When AgO3Ta in R-3c, No. 167 (+3% uniaxial strain along [1-100]) is calculated with DFT (LDA) (remark: doubtful), the effective mass of electrons is 0.44 m₀.

We ran DFT-r2SCAN on AlInN8Y6 in C2/m, No. 12 and found that its theoretical band gap is 1.11 eV.

We ran revPBE+D3(BJ) on InAlS3 in Cm (-3% uniaxial strain along [010]) and found that its effective mass of electrons is 0.35 m₀.

When Mn3NiO7 in R-3, No. 148 is calculated with PBE+U, the magnetization M is 0.64 μ_B/atom.

When NiPd in R-3m, No. 166 is calculated with DFT-PBEsol, the mean atomic volume is 12.7 Å³ per atom.

We ran DFT-PBE on ordered InAs0.5Sb0.5 in P-4m2, No. 115 and found that its enthalpy of formation is 0.04 eV atom⁻¹.

When hexagonal Si2W in P6_222, No. 180 is calculated with PET-OMat-S (machine-learned potential), the elastic stiffness constant C44 is 121.8 GPa.

When HfTiS4 in P-4m2 (at 16 GPa) is calculated with DFT-HSE06, the theoretical band gap is 0.85 eV.

We ran r²SCAN+rVV10 on ordered Hf0.25Ti0.75N in C2/m, No. 12 and found that its D(E) averaged from about 0.2 eV below to about 0.2 eV above EF is 0.406 states/eV per atom.

In the lab, SSeW (Janus 2H-type monolayer, P3m1) shows a highest zone-centre phonon of 420 cm⁻¹ (monolayer, 298 K, Raman). We ran SevenNet-l3i5+D3(BJ) (machine-learned potential) on SSeW in R3m, No. 160 (-0.75% biaxial strain in the (0001) plane) (remark: without LO-TO splitting) and found that its highest-frequency Γ mode without LO–TO splitting is 405 cm-1.

When HgSeTe2Zn2 in I-4m2, No. 119 is calculated with Stillinger-Weber (force field), the bulk modulus B0 is 56 GPa.

We ran DFT-PBEsol on ordered Hf1.5Ti0.5N in Amm2, No. 38 (+1.2% uniaxial strain along [001]) and found that its D(E) averaged from about 0.2 eV below to about 0.2 eV above EF is 0.440 states/eV per atom, its E(ε) − E(0) is 1.988 meV atom⁻¹ and its uniaxial stress (tension positive) is 3.897 GPa.

When Co3Cu3NbRu in P-4m2, No. 115 is calculated with SevenNet-l3i5 (machine-learned potential), the G_VRH is 46.66 GPa, the VRH-averaged elastic modulus E is 129.8 GPa, the elastic stiffness constant C11 is 252.1 GPa, the elastic stiffness constant C12 is 186.8 GPa, the elastic stiffness constant C13 is 174.7 GPa and the elastic stiffness constant C33 is 218.9 GPa.

We ran DFT-PBEsol on As2In4PSb in I-42m, No. 121 and found that its theoretical band gap is 0.00 eV.

We ran vdW-DF-cx on AlCu in P4/mmm, No. 123 (+2.25% biaxial strain in the (001) plane) and found that its D(E) averaged from about 0.2 eV below to about 0.2 eV above EF is 0.314 states/eV per atom, its mean Fermi speed is 9.448 10⁵ m/s and its average in-plane normal stress (+ tensile, − compressive) is 3.143 GPa.

We ran MACE-MPA-0 (machine-learned potential) on BaSrHfTiO6 in Pmmm (+1.5% uniaxial strain along [001]) and found that its mean atomic volume is 13.7 Å³ per atom.

We ran DFT-PBEsol on CGeSeSn in R3m, No. 160 and found that its density is 5.471 g/cm^3, its mean nearest-neighbour distance is 2.215 Å, its lattice parameter along the a axis is 4.080 Å, its cell parameter along the c axis is 17.84 Å and its Se-site bond length averaged over the 4 nearest neighbours is 2.585 Å.

We ran DFT-r2SCAN on GaAlNAs in P3m1 (-2% biaxial strain in the (0001) plane) and found that its E(ε) − E(0) is 8.390 meV atom⁻¹ and its average in-plane normal stress (+ tensile, − compressive) is -4.261 GPa.

We ran revPBE on AgGaMgPt in F-43m, No. 216 (at 8 GPa) and found that its D(E) averaged from about 0.2 eV below to about 0.2 eV above EF is 0.293 states/eV per atom and its mean Fermi speed is 10.96 10⁵ m/s.

When Ga3B3N5As in Cm (+2.4% uniaxial strain along [100], other dimensions held) is calculated with SevenNet-l3i5+D3(BJ) (machine-learned potential), the E(ε) − E(0) is 2.709 meV atom⁻¹ and the uniaxial stress (tension positive) is 3.219 GPa.

When BiPb2S6Sc in Fm-3m, No. 225 is calculated with DFT-PBEsol, the D(E) averaged from about 0.2 eV below to about 0.2 eV above EF is 0.608 states/eV per atom.

We ran DFT-PBEsol on HfO7Sr3Zr in I4mm, No. 107 and found that its theoretical band gap is 3.27 eV.

Experimentally, OZn (P63mc) at ambient pressure has a static permittivity of 8.84 (300 K, for longitudinal acoustic mode). When wurtzite OZn (at 8 GPa) is calculated with DFT-PBEsol (remark: doubtful), the low-frequency dielectric constant is 9.6.

We ran DFT-r2SCAN on Ga4AlP5 in R3m and found that its theoretical band gap is 1.90 eV.